Simulation summary

[HSE06] Ga2AlPAs2 in I-4m2: calculated direct band gap = 2.246 eV
[HSE06] PbSnSeTe in Amm2, (010)-plane biaxial strain: +2%, cell clamped out of plane: calculated direct band gap = 0.931 eV
[PBEsol+D3] MgZn2O3 in I-4m2, -1.5% biaxial strain in the (110) plane: calculated direct band gap = 1.503 eV; vs measured: MgZn2O3 (alloy, P63mc): band gap 3.99 eV (film, optical transmission)
[B3LYP] Ga2BP3 in P3m1, +2.4% [0001] uniaxial strain: calculated direct band gap = 2.230 eV
[B1WC] tetragonal HfO2, -1.5% biaxial strain parallel to (110): calculated direct band gap = 6.134 eV; vs measured: unstrained HfO2 (phase not stated): smallest direct gap 5.9 eV
[HSEsol] Ge3Si in P3m1: calculated direct band gap = 0.611 eV
[HSE06] In7NP6 in I-4m2: calculated direct band gap = 0.909 eV
[DD-r2SCANH] SrSc2ZrO6 in P-3m1: calculated direct band gap = 5.871 eV
[DD-r2SCANH+SOC] Ag3SiF7 in Cm: calculated direct band gap = 5.224 eV
[HSE06] Ca3PCl3 in Pm-3m: calculated direct band gap = 2.777 eV
[HSE06] ScF3 in Pm-3m: calculated direct band gap = 9.294 eV
[DD-RSH-CAM] RbPtO6I in P312, using the KPtO6I cell parameters: calculated direct band gap = 5.786 eV